First-principles data

At the CHGNet 0.3.0 (machine-learned potential) level, blue gold (AuIn2) (under uniaxial strain of +1.5% in the [110] direction, other dimensions fixed) shows a softest optical mode frequency at q = 0 (negative if unstable) of 51.66 cm⁻¹. According to DFT-PBEsol, Zn2As2O7 [C2/m] (on the lattice of Mn2As2O7) (remark: doubtful) has a calculated E_gap of 1.86 eV. According to LDA (VWN), BaNi2P4 [I4/mmm] has a calculated E_gap of 0.00 eV. At the DFT-PBEsol level, Nb3Ru [P4/mmm] shows an elastic stiffness coefficient c13 of 148.8 GPa, an elastic stiffness coefficient c33 of 355.1 GPa, an elastic stiffness coefficient c44 of 76.20 GPa, a ν (Hill average) of 0.349, a polycrystalline longitudinal sound velocity of 5.783 km s⁻¹ and a polycrystalline shear wave velocity of 2.787 km s⁻¹. At the hybrid DFT (HSE06) level, AgPdTi2 [P4/mmm] shows a softest optical mode frequency at q = 0 (negative if unstable) of 83.82 cm⁻¹. According to HISS+SOC, SSe7Sn4 [P3m1] has a calculated E_gap of 1.08 eV. At the hybrid DFT (HSE06) level, CsCl-type LiPd shows a density of states within about 0.2 eV of the Fermi energy of 0.181 states/eV per atom and a mean Fermi speed of 12.25 10⁵ m/s. According to DFT-PBEsol, AlB2-type scandium diboride has an e-ph resistivity at room temperature (I ∥ ab) of 7.259 μΩ cm, a phonon-limited resistivity along the c axis at room temperature of 8.383 μΩ cm, a λe-ph of 0.296 and an electron mean free path at room temperature of 14.19 nm. When it is measured, the resistivity is 15 μΩ cm (295 K). According to SevenNet-0 (machine-learned potential), C2N2TaTi3 [P4/mmm] has an elastic stiffness coefficient c44 of 107.8 GPa, a ν (Hill average) of 0.281, a polycrystalline longitudinal sound velocity of 7.715 km s⁻¹, a polycrystalline shear wave velocity of 4.258 km s⁻¹ and a Debye temperature from elastic wave velocities of 650.8 K. According to PBEsol on HSE06 bands with spin–orbit coupling, AgLiS [F-43m] has a spherically averaged electron mobility μn (300 K) of 250.6 cm²/Vs and a one-third of the trace of the hole mobility tensor at room temperature of 31.26 cm²/Vs. According to r2SCAN+D3(BJ), Re2S7SeW2 [P3m1] has a formation energy of -0.67 eV per atom. At the DFT-PBEsol level, CdHgO2 [P63/mmc] shows a formation energy of -0.74 eV per atom. According to DFT (r2SCAN), Au3Pd [Pmm2] has a density of states within about 0.2 eV of the Fermi energy of 0.311 states/eV per atom, a mean Fermi speed of 9.439 10⁵ m/s, a ħω_p (directional average) of 6.776 eV and a ρ0λ averaged over transport directions of 10.48 10⁻¹⁶ Ω m². At the DFT (r2SCAN) level, Hf4Mg3Zr2 [P-1] shows a V/N of 22.9 Å³/atom. At the HSE12 level, ScPO4 (scandium(III) phosphate) [P2_1/c] (cell parameters taken from ScSbO4) shows a calculated E_gap of 4.30 eV. In the lab, unstrained ScPO4 (I41/amd) shows an optical gap of 7.5 eV (powder, exciton peak in VUV luminescence excitation spectrum). According to DFT (r2SCAN), LiHSe (lithium hydroselenide) [Cc] (ε_[001] = +0.8%, uniaxial) has an E_strain of 0.092 meV/atom and a uniaxial stress (tension positive) of 0.209 GPa.